DFT results

Task: estimate the r2SCAN meta-GGA result for Ba2ZnGe3 in Fmmm.
Answer: ρ 5.63 g/cm3, formation energy with respect to competing phases 19 meV/atom, cohesive energy per atom 3.47 eV/atom and total density of states (TDOS) at EF 0.47 per eV per atom

Q: What does r2SCAN meta-GGA give for PdGa2 in Fm-3m?
A: The ρ is 7.87 g/cm3, the formation energy with respect to competing phases is 20 meV/atom, the cohesive energy per atom is 3.70 eV/atom and the total density of states (TDOS) at EF is 0.35 per eV per atom.

Task: estimate the r2SCAN meta-GGA result for rhombohedral Ca2Pd3Cu (01-12) in R-3m.
Answer: work function Φ 3.35 eV

Task: estimate the r2SCAN meta-GGA result for tetragonal HfTa4Mo5 (001) in P4/mmm.
Answer: γ_surf 2.60 J m-2

Task: estimate the the study of a defect in HSE06 (with r²SCAN's lattice and size correction) result for Ti on Ga's site in beta-Ga2O3 in C2/m.
Answer: donor ionisation energy EC − ED calculated with HSE06 0.75 eV and distance of the deepest charge transition level from the closer band edge, calculated with HSE06 0.75 eV

Task: estimate the r2SCAN meta-GGA result for tetragonal Ir3Ge (001) in I4/mcm.
Answer: γ_surf 2.39 J m-2

Q: What does r2SCAN meta-GGA give for orthorhombic TiCoSi in Pnma?
A: The magnetic moment is 0.28 μB per atom.

Task: estimate the r2SCAN meta-GGA result for tetragonal ordered YTe0.8Se0.2 (001) in I4/m (remark: on (001), next to Y).
Answer: r2SCAN activation energy for CH4 dissociation from the gas phase 1.234 eV, DFT-r2SCAN reaction barrier for CH4 dissociation from the adsorbed molecular precursor 1.39 eV and r²SCAN transition state energy for dissociative chemisorption of CH4 1.23 eV

Task: estimate the r2SCAN meta-GGA result for hexagonal Hf3Ni2Rh3B in P-62m.
Answer: bulk elastic modulus 214 GPa

Q: What does r2SCAN meta-GGA give for BiZr4Te3 in Pmmn?
A: The atomic volume is 26.8 Å^3/atom.

Task: estimate the HSE06 hybrid DFT result for tetragonal ordered PbTe0.8Se0.2 in I4/mmm.
Answer: p-type Fermi surface complexity factor calculated with the HSE06 hybrid functional 5.4, mh* in the lightest direction (HSE06) 0.06 m_e, maximum effective mass of holes over all directions with the HSE06 hybrid functional 0.09 m_e, minimum vertical separation between the two highest valence bands near the VBM (HSE06) 0.10 eV, assured p-type complexity factor at the HSE06 level 5.4 and assured hole density-of-states effective mass (HSE06) 0.21 m_e

Task: estimate the r2SCAN meta-GGA result for hexagonal HfWN2 in P-6m2.
Answer: magnetic moment 0.00 μB per atom

Task: estimate the r²SCAN+rVV10 result for a K interstitial defect (K_i) in rhombohedral ordered MgTe0.5Se0.5 in R3m (remark: may include the filling of a band).
Answer: voltage on addition of one K atom -1.39 V

Task: estimate the DFT (PBEsol) result for tetragonal Hf3In4 in P4/mbm.
Answer: atomic volume 22.6 Å^3/atom

Q: What does HSEsol give for orthorhombic Cu3TaSe2S2 in Cmm2?
A: The formation energy per atom is -0.70 eV/atom.

Q: What does r2SCAN meta-GGA give for orthorhombic NbMnB3 (010) in Cmcm (spin-paired calculation)?
A: The work function Φ is 4.56 eV.

Q: What does SCAN give for monoclinic Ba2Mg(AsO4)2 in P21/c?
A: The formation energy per atom is -2.43 eV/atom.

Q: What does DFT (PBEsol) give for orthorhombic Hg3Se2S in Imm2?
A: The ρ is 7.93 g/cm3, the formation energy with respect to competing phases is 3 meV/atom and the total density of states (TDOS) at EF is 0.01 per eV per atom.

Task: estimate the the study of doping limits (r²SCAN+rVV10, against HSE06's band edges) result for rhombohedral CuAlP2S6 in R3.
Answer: EC − EF at the n-type doping limit 1.90 eV, p-type dopability limit above the valence band edge 1.06 eV and lower of the two doping limits, each measured into the gap from its band edge 1.06 eV

Task: estimate the r2SCAN meta-GGA result for Ca2SnS4 in Pnma.
Answer: bulk elastic modulus 42 GPa

Q: What does a hybrid's calculation of manganese's light (HSE06 ΔSCF on r²SCAN+U's structure, scaled to measurement) give for monoclinic Ca2Ge3O8 in C2/m?
A: The luminescence energy of divalent manganese is 2.103 eV.

Q: What does r²SCAN+rVV10 give for orthorhombic BaIn2Te2S2 (001) in Cccm?
A: The γ_surf is 0.44 J m-2.

Q: What does r²SCAN+U give for tetragonal CuNiMnO4 in P4322?
A: The atomic volume is 10.1 Å^3/atom.

Q: What does r2SCAN meta-GGA give for rhombohedral Pt3Cu4 in R-3?
A: The formation energy per atom is -0.14 eV/atom.

Task: estimate the r2SCAN meta-GGA result for triclinic Ba17CdCr12S36 in P1.
Answer: magnetic moment 0.00 μB per atom

Q: What does r²SCAN+rVV10 give for BiIn3Te4 in I4/mmm?
A: The bulk elastic modulus is 47 GPa.

Q: What does r²SCAN+rVV10 give for orthorhombic Sr3In4Pb in Cmcm?
A: The ρ is 6.22 g/cm3, the formation energy with respect to competing phases is 14 meV/atom, the cohesive energy per atom is 3.08 eV/atom and the total density of states (TDOS) at EF is 0.19 per eV per atom.

Q: What does r2SCAN meta-GGA give for triclinic Zr7Ta8MoC16 in P-1?
A: The atomic volume is 11.8 Å^3/atom.

Q: What does HSE06 hybrid DFT give for monoclinic LaGd7Mo12O48 in Cm?
A: The calculated electronic band gap is 5.08 eV.

Task: estimate the r²SCAN+rVV10 result for a neutral Cd vacancy in AgCdAlTe3 in I-42d.
Answer: change in total cell magnetization due to one vacancy 0.00 Bohr magnetons

Q: What does r2SCAN meta-GGA give for hexagonal Ac4Pt3Te in P63/mmc?
A: The formation energy per atom is -1.41 eV/atom.

As measured, Ti (P63/mmc) has a cohesive energy of 112.6 kcal/mol. As measured, Ti (phase not stated) has a density of 4.51 g/cm³ (one of several solid forms).
Task: estimate the r2SCAN meta-GGA result for cubic titanium (Ti) in P4132 (spin-paired calculation).
Answer: ρ 4.56 g/cm3, cohesive energy per atom 4.54 eV/atom and total density of states (TDOS) at EF 1.018 per eV per atom